LaCu2Zn4 (I4/mmm), yttrium atom occupying a lanthanum lattice site, substitution level 1/4 by DFT-r2SCAN → density of states within about 0.4 eV of the Fermi level 0.294 states/eV per atom
VSCl (C2/m), sheet, 1 layer by DFT-r2SCAN (remark: doubtful: it includes the strain energy of another functional's geometry) → formation energy -1.42 eV per atom
tetragonal PbTiO3 by PET-MAD-S 1.6+D3(BJ) (machine-learned potential) → elastic constant C44 56.55 GPa, Poisson's ratio (Hill average) 0.251, longitudinal speed of sound in a polycrystal 4.299 km/s, transverse speed of sound in a polycrystal 2.478 km/s, elastic Debye temperature 352.3 K [experiment: C44 = 65 GPa (single crystal, Brillouin scattering), Poisson's ratio = 0.2 (perovskite, ceramic, approximate), Debye temperature = 337 K (polycrystal, calorimetric, specific heat)]
Fe2Nb2O7 (C2/m) by r2SCAN+rVV10 → largest spin moment on one atom 3.554 μB